{"formula": "C9H13N3OSSn", "sg": "P2_1", "xc": "r²SCAN+rVV10", "effective mass of electrons at an angle of 16° to the normal of the ab plane [m_e]": 6.8, "m_e*[010] [m_e]": 15, "electron effective mass along a direction 16° from [100] [m_e]": 22}
{"formula": "Y4Ni3Pt", "sg": "Pmm2", "xc": "r²SCAN", "intraband plasma frequency [eV]": 4.03, "RMS Fermi velocity [×10⁵ m/s]": 4.18, "ρ·λ [×10⁻¹⁶ Ω m²]": 13.6, "minimum plasma frequency [eV]": 2.63, "ω_p,max [eV]": 4.83, "ρ_0λ along the best axis [×10⁻¹⁶ Ω m²]": 9.68}
{"formula": "Mn2TaAl", "sg": "P4/mmm", "xc": "r²SCAN", "calculated band gap with SOC [eV]": 0.00}
{"formula": "ScTiIrCu", "sg": "F-43m", "xc": "r²SCAN", "density of states at the Fermi level [per eV per atom]": 0.89}
{"formula": "CsGaS2-mC16", "sg": "C2/c", "xc": "r²SCAN + SOC", "valence-band spin splitting Δ_v [meV]": 0.00, "valence-band spin-splitting coefficient α [eV Å]": 0.00, "conduction band spin-splitting energy [meV]": 0.00, "conduction band spin splitting parameter α_c [eV Å]": 0.00}
{"formula": "Y3Te2S", "sg": "C2/m", "xc": "HSE06", "calculated band gap E_g [eV]": 0.0}
{"formula": "SrLa3Te4", "sg": "Cmmm", "xc": "r²SCAN+rVV10", "ΔH_f [eV/atom]": -1.9}
{"formula": "Ca6Mg5Al2Si11O36", "sg": "P1", "xc": "r²SCAN", "ΔE(VB1–VB2) [eV]": 0.08}
{"formula": "BaPd3P2", "sg": "C2/m", "xc": "r²SCAN", "nearest-neighbour Pd–P distance [Å]": 2.32, "nearest-neighbour Ba–P distance [Å]": 3.31}
{"formula": "BaInBi", "sg": "P3m1", "xc": "r²SCAN+rVV10", "in-plane electron effective mass m*_ab [m_e]": 0.18, "effective electron mass in the c direction [m_e]": 0.67}
{"formula": "ScNiSn", "sg": "P-62m", "xc": "r²SCAN", "average volume per atom [A^3/atom]": 18, "experiment": "ScNiSn (Pnma): volume 18.03 Å³/atom (diffraction)"}
{"formula": "Zr2TeSe", "sg": "P4mm", "xc": "r²SCAN", "nearest-neighbour Zr–Se distance [Å]": 2.77, "nearest-neighbour Zr–Te distance [Å]": 2.92}
{"formula": "C9H12N6O5", "sg": "P-1", "xc": "r²SCAN+rVV10", "hole effective mass at 19 degrees from the crystallographic a direction [m_e]": 28}
{"formula": "NaAgTiBr6", "sg": "P312", "xc": "r²SCAN+rVV10", "average Bader charge of Na [e]": 0.88, "average Bader charge of Ag [e]": 0.55, "average Bader charge of Ti [e]": 1.95, "average Bader charge of Br [e]": -0.56}
{"formula": "Li3SrTcN3", "sg": "R-3", "xc": "r²SCAN", "principal EFG component V_zz at the Li site [×10²¹ V/m²]": 0.127, "EFG asymmetry parameter η at the Li site": 0.99, "magnitude of the Li quadrupole coupling constant [MHz]": 0.123, "highest Li NQR frequency [MHz]": 0.071, "principal EFG component V_zz at the Sr site [×10²¹ V/m²]": -6.47, "EFG asymmetry parameter η at the Sr site": 0.00}
{"formula": "Sc6InSi2", "sg": "Immm", "xc": "r²SCAN", "mean atoms-in-molecules (AIM) basin volume for Sc [Å³]": 15.7, "mean atoms-in-molecules (AIM) basin volume for In [Å³]": 40.3, "mean atoms-in-molecules (AIM) basin volume for Si [Å³]": 28.7}
{"formula": "Co2NiPdAl4", "sg": "R-3m", "xc": "r²SCAN", "wavelength of the reflectance dip [nm]": 650, "reflectivity at the dip [%]": 38}
{"formula": "LuMn2", "sg": "Cmcm", "xc": "r²SCAN", "density of states at the Fermi level [per eV per atom]": 0.72}
{"formula": "RbCa2NpO6", "sg": "R3", "xc": "r²SCAN", "average volume per atom [A^3/atom]": 16}
{"formula": "Mg2AgBi", "sg": "P4/mmm", "xc": "r²SCAN", "R(450 nm) [%]": 74, "R(550 nm) [%]": 72, "R(633 nm) [%]": 76, "R(650 nm) [%]": 77}
{"formula": "Y3MgN", "sg": "Pmmm", "xc": "r²SCAN", "4d orbital population per Y atom (occupied states)": 2.0, "yttrium 4d band centre (filled states only, Fermi level at zero) [eV]": -1.46, "2p orbital population per N atom (occupied states)": 4.1, "nitrogen 2p band centre (filled states only, Fermi level at zero) [eV]": -3.73}
{"formula": "Pd3Pt4Sn", "sg": "Pmma", "xc": "r²SCAN", "density of states at the Fermi level with spin-orbit coupling [per eV per atom]": 0.89}
{"formula": "Cs2CuHgBr5", "sg": "Cmc2_1", "xc": "r²SCAN+rVV10", "ΔH_f [eV/atom]": -1.2}
{"formula": "KBaIrH6", "sg": "F-43m", "xc": "r²SCAN", "average electron effective mass [m_e]": 0.77}